DFT results

C3 La5 Se3 Y1 in Cm; HSE06 hybrid DFT; volume per atom 23.9 Å³/atom
Cd1 Ge2 O6 Sn1(001) in C2/c, d_slab = 10.5 Å; DFT (PBEsol); mean NN distance 1.830 Å; slab thickness d between the centres of the outermost atoms 9.735 Å; minimum interatomic distance 1.729 Å
ZrMo3Hf2Ta2C4N4 in C2/m; r2SCAN meta-GGA; ρ 11.15 g/cc; mean NN distance 2.173 Å; length of lattice vector a 10.55 Å; b-axis length 3.154 Å; unit-cell parameter c 10.99 Å; cell angle beta (conventional cell) 101.8 deg
Sc3RuPt2 intermetallic, (10-10)-cut slab, ~12 Å thick ({211} of the parent cubic lattice), outermost Pt replaced by Cu; vdW-DF-C09; work function 3.07 eV
MgPt2In intermetallic in I4/mmm, (100) facet, d_slab = 10.4 Å; r2SCAN meta-GGA; density of states within about 0.2 eV of the Fermi energy 0.384 states/eV per atom
indium gallium zinc oxide (InGaZnO4) in R3m; HSE06 hybrid DFT; calculated largest energy gap near the Fermi level 3.042 eV; calculated HOMO-LUMO gap 3.042 eV; vs measured: InGaZnO4 (R-3m): band gap 3.27 eV (powder, optical gap)
beryllium copper iodide (BeCu2I4) in I-42m, Cu-site Mg (Mg_Cu), 1 in every 10 substituted; DD-r2SCANH; calculated largest energy gap near the Fermi level 2.698 eV; calculated HOMO-LUMO gap 1.350 eV; total spin moment m_s of the cell 1 Bohr magnetons; maximum spin magnetic moment on a single atom 0.432 Bohr magnetons
ReFe intermetallic in Pmma; DFT (PBEsol); calculated bandgap 0.00 eV
Ru3PtNi2 intermetallic in Pmma, (100) facet, d_slab = 7.4 Å; DFT (PBEsol); E_surf 2.78 J/m2
thallium bromide (TlBr) in P6_3/mmc, (10-10) facet, d_slab = 11.6 Å; r2SCAN meta-GGA; E_surf 0.13 J/m2
Mo7WN8 in C2/m; HSE06 hybrid DFT (remark: doubtful: it includes the strain energy of another functional's geometry); heat of formation -0.34 eV/atom
CaMg2PBi in P3m1, (11-20) surface, 4.5 Å film; HISS; ionization potential (IP) 4.88 eV
Ge3 Si5 Ta2 Ti6 in Pm, Ta-site Mo (Mo_Ta) (next to 3 Ge, 5 Si, 2 Ta and 2 Ti), 1 in every 4 substituted; OFR2 (remark: doubtful: it includes the strain energy of another functional's geometry); ΔE_sub 0.38 eV
Hf2Ir intermetallic in I4/mmm, (001) facet, d_slab = 20.8 Å; DFT-LDA; work function 4.34 eV
Ti2CoGa intermetallic in P4/mmm, (110) facet, d_slab = 3.9 Å; r2SCAN meta-GGA; density of states within about 0.2 eV of the Fermi energy 0.889 states/eV per atom
chalcopyrite AgInSe2(110), d_slab = 4.3 Å; HSE06 hybrid DFT; conduction band minimum below the vacuum level 3.70 eV
B2 Co1 O4 in C2/c, Co-site Sb (Sb_Co), x_Sb = 12.5%; optB88-vdW (remark: not the ground state); total spin moment m_s of the cell 20 Bohr magnetons; maximum spin magnetic moment on a single atom 2.571 Bohr magnetons
Au2Al in Fm-3m, (110) surface, 17.0 Å film; r2SCAN meta-GGA; mean NN distance 2.593 Å; slab thickness d between the centres of the outermost atoms 14.87 Å; minimum interatomic distance 2.561 Å
Ru2Pt5AgAl7 intermetallic in Cm, neutral Ru vacancy (V_Ru) (site 1 of 2), relative to the pure elements, supercell of 45 atoms; MS1 (remark: doubtful: it includes the strain energy of another functional's geometry); formation energy E_f 0.93 eV
calcium niobium bismuth oxide (CaNbBi2O8) in Cmmm, (010) facet, d_slab = 3.6 Å; mTASK; work function 4.41 eV
NbRh intermetallic in Pmma, Nb-site Cr (Cr_Nb) (site 1 of 2), 1 in every 12 substituted; DFT (PBEsol); density of states within about 0.4 eV of the Fermi energy 0.875 states/eV per atom; spin polarisation in the vicinity of the Fermi level -1.75 %; total spin moment m_s of the cell 1.107 Bohr magnetons; maximum spin magnetic moment on a single atom 1.506 Bohr magnetons
tau-MnAl in P4/mmm, Al-site Nb (Nb_Al), x_Nb = 25%; DFT (PBEsol); density of states within about 0.4 eV of the Fermi energy 0.802 states/eV per atom; spin polarisation in the vicinity of the Fermi level -69.62 %; total spin moment m_s of the cell 5.961 Bohr magnetons; maximum spin magnetic moment on a single atom 1.607 Bohr magnetons
RbMgCrF6 in P312, K substituting for Rb, 25% K; DFT-LDA; total spin moment m_s of the cell 12 Bohr magnetons; maximum spin magnetic moment on a single atom 2.969 Bohr magnetons
hafnium zinc carbide (Hf2ZnC) in P6_3/mmc, (10-10) facet, d_slab = 5.6 Å; r2SCAN meta-GGA; mean NN distance 2.276 Å; slab thickness d between the centres of the outermost atoms 4.923 Å; minimum interatomic distance 2.181 Å